| compound | symmetry | case | functional | remark | result | experiment |
|---|---|---|---|---|---|---|
| rock-salt SnTe | Fm-3m | +1% biaxial strain in the (001) plane | DFT (PBEsol) | - | energy relative to the unstrained cell 2.590 meV/atom; mean in-plane stress, positive in tension 1.309 GPa | - |
| Ru2GeSi | P21 | on the lattice of Co2GeSi | DFT (PBE) | - | mean distance to the nearest neighbour 2.344 Å; mean distance from the Ru site to its 13 nearest neighbours 2.594 Å | - |
| LiNbO3-type ZnSnO3 | R3c | - | DFT (PBEsol) | - | computed smallest direct gap 1.201 eV | band gap = 3.4 eV |
| B2 RuAl | Pm-3m | -1.5% biaxial strain in the (001) plane | DFT (PBE) | - | lowest optical phonon at the zone centre (negative if imaginary) 318.6 cm⁻¹ | - |
| In4B4As3P5 | Pmm2 | - | DFT (PBEsol) | - | density of states within about 0.4 eV of the Fermi level 0.109 states/eV per atom | - |
| HfTi4Se10 | P-3m1 | - | r2SCAN meta-GGA | doubtful: the average over energy may be far from the value at the Fermi level itself, and can even change the other way | density of states within about 0.4 eV of the Fermi level 0.225 states/eV per atom | - |
| Ag3Al | Pmmn | - | DFT-LDA | - | volume 16 Å³/atom | - |
| wurtzite boron phosphide | - | P = 7.5 GPa | WC | without LO-TO splitting | highest zone-center phonon frequency 852 cm-1 | BP (zinc blende, F-43m) at ambient pressure: highest zone-centre phonon = 794 cm⁻¹ (300 K, Raman scattering) |